Within LDA+U, U3ReO12 [Im-3m] (+0.75% biaxial strain in the (110) plane) is found to have a largest spin moment on one atom of 0.398 μB. NiK$_{3}$O$_{2}$ [P4$_{2}$/mnm] was studied in mBEEF, where its largest spin moment on one atom equals 0.859 μB. Within DD-r2SCANH, C14H24N2NiO15P4 [C2/c] (at 2 GPa) is found to have a largest spin moment on one atom of 1.798 μB. Within r2SCAN+rVV10, PdMnSeS$_{3}$ [Cm] (+1.6% [010] uniaxial strain) is found to have a largest spin moment on one atom of 3.228 μB, an energy relative to the unstrained cell of 1.575 meV/atom and a uniaxial stress, positive in tension of 1.632 GPa. Tl2TiFCl4 [P4/mmm] was studied in BEEF-vdW, where its largest spin moment on one atom equals 0.870 μB. Within WC, Ti5Co4Al [P4/mmm] (-3% biaxial strain in the (110) plane, other dimensions held) is found to have a largest spin moment on one atom of 0.494 μB. FeTa [Pm$\bar{3}$m] (collinear uudd ordering) was studied in HSE06, where its largest spin moment on one atom equals 1.951 μB. Within B1WC, PtCoBr$_{6}$ [C2/m] (ferromagnetic (110) planes stacked antiferromagnetically) is found to have a largest spin moment on one atom of 2.553 μB. Within HSEsol, Mg2FeO4 [Cmmm] (spins parallel) is found to have a largest spin moment on one atom of 2.045 μB. TiNaSe$_{2}$ [C2/c] was studied in r²SCAN, where its largest spin moment on one atom equals 0.902 μB. Measurements on MoNiO4 (C2/m) find an ordered moment of 1.62 μB (for Ni, 1.5 K, neutron powder diffraction). Within PBEsol, wolframite-type MoNiO$_{4}$ is found to have a largest spin moment on one atom of 1.454 μB and a median energy of the optical transitions of 2.714 eV. MnNb$_{2}$Se$_{4}$ [C2/m] (ferromagnetic) was studied in HSE06, where its largest spin moment on one atom equals 4.316 μB. VBa$_{2}$O$_{3}$H [Immm] (external pressure of 6 GPa) was studied in r²SCAN (remark: doubtful: the result may have an error that comes from the set-up or the analysis), where its largest spin moment on one atom equals 1.445 μB. RhSeSO$_{8}$ [Cm] was studied in r2SCAN0, where its largest spin moment on one atom equals 0.560 μB. H$_{4}$CuO$_{2}$Cl$_{2}$ [Pmna] (external pressure of 5 GPa) was studied in r2SCAN+D3(BJ), where its largest spin moment on one atom equals 0.662 μB. PtNiO$_{3}$ [R$\bar{3}$] was studied in LDA, where its largest spin moment on one atom equals 1.335 μB.